DFT results

CH3C(CH2)NH2 on Mo/N-terminated β-Mo2N(001)
functional: detailed balance with unit sticking on r2SCAN+rVV10//rev-vdW-DF2
remark: the same calculation in rev-vdW-DF2 missed its lab check on binding energies
log10 of the desorption rate constant in s⁻¹ at 200 °C: -6.8
log10 of the desorption rate constant in s⁻¹ at 300 °C: -2.4
log10 of the desorption rate constant in s⁻¹ at 400 °C: 0.7

slab model of the orthorhombic Pca21 Hf0.5Zr0.5O2 (011) surface (free-standing, 6 cation layers), 1 O²⁻ per 75 Å² in excess on the positive surface with an equal deficit on the negative surface, 1×2 cell, Hf and Zr occupying alternate planes, polar along c
functional: r2SCAN+rVV10
remark: not checked against measurements
polar displacement ratio u_mid/u_bulk (mid-film component along u_bulk): 90 %
size of the in-plane polar shift between the cation and anion sublattices in the middle of the film: 0.149 Å
out-of-plane cation displacement relative to the anions at the slab centre (towards the positive face): 0.218 Å

tetragonal (P42/nmc) HfO2 with Si on 6.25% of the cation sites, clamped to the polar phase's (111) plane at -3% biaxial strain, in its own lowest orientation, one quasi-random Hf30Si2O64 cell
functional: r2SCAN
remark: not checked against measurements; the tetragonal cell is distorted, and is tetragonal only on average
ε∞ (mean): 4.55

bare MgO(100), ligand transfer O* + NbF5 → O-NbF4* + F*, which hands F to a top Mg atom (originally bonded to 5 O), 1.41 nm² cell
functional: HSE06-D3(BJ)//r2SCAN+rVV10
remark: not checked against measurements; other bonds change too
energy change of reaction from isolated reactants to product, best site found: -4.23 eV

decomposition of *CNH to *NH and *C on C-modified Rh(111) (C adatom coverage 4.0 nm⁻²), surface cell area 1.01 nm²
functional: harmonic transition-state theory on RPBE//rev-vdW-DF2
remark: the barrier may be too high, as the path starts above the reactants' lowest state; the layer rearranges into a higher form than its reference, and a lower one may exist
log10 k_fwd (s⁻¹) at 200 °C: -10.9
log10 k_fwd (s⁻¹) at 300 °C: -6.9
log10 k_fwd (s⁻¹) at 400 °C: -4.1

P42/nmc tetragonal HfO2:(Sc,F), Sc on 12.5% of cation sites, F on 6.25% of anion sites, relaxed lattice parameters and positions (zero stress), one Hf28Sc4O60F4 SQS, no configurational averaging
functional: r2SCAN
remark: the same calculation in r2SCAN+rVV10 missed its lab check; the tetragonal cell is distorted, and is tetragonal only on average
energy relative to the polar orthorhombic Pca2_1 phase: 50.9 meV per formula unit

[MnF(OH)(H2O)4]⁰(aq), sextet state, octahedral geometry
functional: ωB97M-V/SMD//B3LYP-D4 with no outer waters
highest occupied molecular orbital (HOMO) energy: -8.116 eV
lowest unoccupied molecular orbital (LUMO) energy (state may be diffuse): 0.549 eV
ΔG_solv (implicit solvent): -186.4 kJ/mol
molecular dipole moment: 7.01 D

gas-phase reaction Nb(iPr)Cl4 → NbCl4 + iPr
functional: PBE0-D3(BJ)
reactant Nb-C distance to the leaving group: 2.159 Å
total Wiberg-Mayer bond order to the leaving ligand: 0.87
relaxed force constant of the cleaved bond, before cleavage: 153 N/m
net charge on the dissociating ligand in the undissociated reactant from Bader analysis: -0.20 e
electronic bond dissociation energy without fragment relaxation: 257 kJ/mol

reaction between surface-bound SiF and H that leaves HF and Si adsorbed on a PtSi(011) surface terminated by silicon (Miller indices for b < a < c)
functional: harmonic transition-state theory on r2SCAN+rVV10//rev-vdW-DF2
remark: the same calculation in rev-vdW-DF2 missed its lab check on barriers
log10 of the forward rate constant in s⁻¹ at 200 °C, per site at unit coverages: -9.6
log10 of the forward rate constant in s⁻¹ at 300 °C, per site at unit coverages: -5.6
log10 of the forward rate constant in s⁻¹ at 400 °C, per site at unit coverages: -2.8
log10(k_rev/s⁻¹) at 300 °C, per site at unit coverages: 11.1

gaseous Me-amd, name: the neutral radical of the N,N'-dimethylacetamidinato ligand
functional: r2SCAN-D4//ωB97X-D3(BJ)
remark: not checked against measurements
vertical ionization potential: 8.95 eV
adiabatic ionization energy (rearranged cation): 8.26 eV
E(neutral) − E(anion) with both at the neutral equilibrium geometry: 1.36 eV
anion vertical detachment energy: 1.69 eV

HCHO adsorbed on Co(0001)
functional: rev-vdW-DF2
remark: this method missed its lab check on binding energies
adsorption free energy in the harmonic approximation at 200 °C and 10 Pa: 0.15 eV
adsorption free energy in the harmonic approximation at 300 °C and 10 Pa: 0.40 eV
adsorption free energy in the harmonic approximation at 400 °C and 10 Pa: 0.66 eV

SiO2(101) (α-cristobalite, single SiOH: 4.9 nm⁻²), Hf atom (in C7H12HfNO; bonded to O, N and 5 C, and to O of the surface) of the adsorbed product of the step O-Hf(C5H5)(NMe2)2* + H2O → O-Hf(C5H5)(NMe2)(OH)* + HNMe2 (earlier: HfCp(NMe2)3 binds at O-H and loses NMe2 as HNMe2), adsorption density 0.61 nm⁻²
functional: PBEsol ΔSCF on r2SCAN+rVV10 geometries
remark: its lab check passed, but had no case like this; its calibration, in a metal, may not carry over; the product may have lower forms; less sure for a transition metal in a compound
BE(Hf 4f7/2) relative to E_vac of the surface prior to adsorption (single-line experimental calibration): 21.46 eV

blue gold (AuIn2), r²SCAN geometry
functional: LAK
mean Fermi velocity vF: 13.4 ×10⁵ m/s

amorphous InGaZnO4 of low density (5.53 g/cm³), Ga atom (bonded to 4 O; 3.10 Å from the defect) at interstitial H (charge -1; as a hydroxyl; nearest metals In at 2.6 Å, Ga at 2.6 Å, Ga at 3.1 Å, In at 3.3 Å and Ga at 3.4 Å)
functional: LAK on r2SCAN geometries
remark: such values missed their lab check; a learned potential made the glass; metals trap two of the electrons, and in HSE06 such forms are almost never as stable as charge +1
⁷¹Ga C_Q: 24.9 MHz

single K atom on S-deficient freestanding monolayer 1T-SnS2, one S atom removed from the top surface, TS for passing through the sheet
functional: r2SCAN+rVV10
distortion energy of the sheet: 2.60 eV

Si0.5Ge0.5(100)-(2×1), with one H on each dimer atom, Br atom (bonded to Si of the surface) of reacted Br2 (split into Br (on Ge) and Br (on Si)), coverage 0.82 per nm²
functional: HSE06 ΔSCF on r2SCAN+rVV10 geometries
remark: not checked against measurements; one random arrangement of the alloy; other products may be lower
Br 3d5/2 binding energy shift relative to Br bonded to Br in gas-phase Br2: -3.44 eV

reaction Ru(acac)3* → Ru(acac)2* + acac* on Ru(0001) precovered with 1.3 acac per nm², 1.59 nm² cell, acac: acetylacetonate
functional: rev-vdW-DF2
remark: this method missed its lab check on clean surfaces' barriers; the barrier may be too high, as the path starts above the reactants' lowest state; DFT didn't follow the whole path; the clean surface's value is doubtful
transition-state energy relative to that on the clean surface, both referenced to the gas phase: 1.26 eV

a free-standing (110) film of 8 cation layers cut from monoclinic (P21/c) ZrO2, with 3 HCl taken up on each face per 39 Å² cell
functional: r2SCAN on r2SCAN+rVV10 geometries
remark: not checked against measurements; sensitive to the arrangement of H
vacuum-level difference ΔE_vac between the two sides (absolute value): 0.00 eV

the aqueous reaction H2O2 + Ge(OH)3(NHGe(OH)3) → Ge(OH)3(OOH) + Ge(OH)3(NH2), undissociated molecules at 1 mol/L in pure water, no explicit solvent
functional: LC-ωPBE-D3(BJ)/SMD//B3LYP-D4
remark: checked against only a few measurements
change in Gibbs energy on reaction at 25 °C: 4.2 kJ/mol

Ca-doped wurtzite ZnO with Ca on 8.33% of cation sites, (0001) film, 0% biaxial strain, one Zn44Ca4O48 SQS
functional: r2SCAN
remark: not checked against measurements
static dielectric tensor component ε11 = ε22 at constant strain (3 ∥ c): 8.63
ε∥(0) for E ∥ c at fixed strain: 9.78

TiAlN2 (I41/amd), Zn migration by the vacancy mechanism, an ordered alloy, on N's site, paired with a vacancy of N
functional: r2SCAN
QB(Zn, TS) from Bader charge analysis: -0.94 e
m_Zn at the TS: 0.0 μ_B
relaxation volume at the saddle point: 18.7 Å^3
d_min(Zn-N) at the TS: 1.82 Å
d_min(Zn-Ti) at the TS: 2.27 Å
d_min(Zn-Al) at the TS: 2.28 Å

IrSi (iridium monosilicide) (Pnma), (102) surface plane, outer planes as cut: Si/Ir/Si/Ir at depths of 0.0/0.1/0.4/1.0 Å, axes: 5.6 × 3.3 × 6.3 Å
functional: rev-vdW-DF2
remark: not checked against measurements
WF: 5.2 eV
lab value: IrSi (Pnma): work function 5.08 eV (photoemission in UHV)

regular Si-Ge bond near the interface of SiO2 on Ge(001), 0.2 Å into the amorphous SiO2 from interface 2, total charge 0, reaction: Si-Ge + H2 → Si-H + H-Ge
functional: RPBE + transition-state theory with a kT/h prefactor
remark: one path at one site in one model; not checked against measurements
base-10 logarithm of the reverse rate constant (s⁻¹) including zero-point energy at 125 °C: 0.8
base-10 logarithm of the reverse rate constant (s⁻¹) including zero-point energy at 400 °C: 6.0

clean Mo(110) surface, reaction [O]* + Ru(tmm)(CO)3 → [O]Ru(tmm)(CO)2* + CO (Ru(tmm)(CO)3 = tricarbonyl(trimethylenemethane)ruthenium) at a full inhibitor layer of acetic acid (bound by AcOH → C2H3O* + O* + ½ H2; 3.9 per nm²), 1.54 nm² supercell
functional: r2SCAN+rVV10
reacting Ru-O distance at the transition state: 2.65 Å
reacting Ru-C distance at the transition state: 2.48 Å

Au (gold) (Fm-3m), point defect Mn_{Au}
functional: r2SCAN
relaxation volume V_rel calculated with a supercell of 216 lattice sites: -1.9 Å^3
shortest defect–Au distance: 2.88 Å
Bader charge on the Mn point-defect atom: 1.12 e
local magnetic moment of the Mn defect atom, positive when parallel to the cell's total moment: 4.34 μ_B

2H-MoSe2 (P63/mmc) with Nb on 4.17% of the Mo sites (6.7×10²⁰ cm⁻³), bulk layered crystal, periodic array of neutral dopants, at the undoped r2SCAN+rVV10 lattice, no spin-orbit coupling
functional: HSE06 on r2SCAN+rVV10 geometries
remark: this method missed its lab check
calculated Δ(EC − EV) of the pristine host with the same density p of jellium-compensated holes: -0.033 eV

Ta(CH3)3Cl2 adsorbed on the Si-terminated TaSi2(10-12) surface
functional: detailed balance with unit sticking on optB88-vdW//rev-vdW-DF2
remark: the same calculation in rev-vdW-DF2 missed its lab check on binding energies
log10 of the desorption rate constant in s⁻¹ at 200 °C: 10.9
log10 of the desorption rate constant in s⁻¹ at 300 °C: 12.7
log10 of the desorption rate constant in s⁻¹ at 400 °C: 14.0

reconstructed clean β-Ga2O3(010) surface after adsorption of 2.9 H/nm², removal of one surface atom as H2O(g), 1.37 nm² surface cell
functional: RPBE//r2SCAN+rVV10
remark: not checked against measurements; a rebuilt layer, which a real surface needn't reach; an upper bound
lowest removal energy found among the sites, with any ligands supplied by the surface: 1.61 eV

cyclo[C(CH2CH3)CH2CH2CH2CH2]* ⟶ cyclo[C(CH2CH3)CH2CH2CH2CH]* + H* on CoSi2(111) with Si termination
functional: RPBE//rev-vdW-DF2
remark: not checked against measurements
reaction energy for separately adsorbed reactants and products: 0.13 eV

4H-silicon carbide, (C_{i} + As_{Si}) complex, 4H polytype, charge -1, on the Si site with 4 C at 1.89 to 1.90 Å, atom: Si with 5 C at 1.86 to 1.96 Å, 2.0 Å from the defect
functional: HSE06 ΔSCF on r2SCAN geometries
remark: such values missed their lab check; the frozen core may make Si's shifts 10 to 20% too large
ΔEB(Si 2p) relative to the same site in the perfect lattice: -0.71 eV
Si 2p core-level shift with respect to the site-averaged pristine bulk value: -0.69 eV

non-crystalline In–Ga–Zn oxide with [In]:[Ga]:[Zn] = 2:1:1, O atom (bonded to 3 In and 1 Ga; 2.73 Å from the defect) at interstitial H (charge +1; as a hydroxyl; nearest metals Ga at 2.3 Å, In at 2.4 Å, Ga at 2.5 Å, Ga at 2.8 Å and In at 3.0 Å)
functional: r2SCAN
remark: such values missed their lab check; a learned potential made the glass
C_Q(¹⁷O): -1.81 MHz
ηQ: 0.60

HBr-adsorbed hydroxylated α-Al2O3 (0001) surface, 15.3 bridging OH groups/nm², coverage 0.73 per nm², reacted: split into Br (unbound) and H (on O), 1 Br-H bond opened
functional: HSE06-D3//r2SCAN+rVV10
remark: not checked against measurements; other products may be lower
reaction energy for chemisorption from the gas, with reaction at the surface (negative = exothermic): -1.26 eV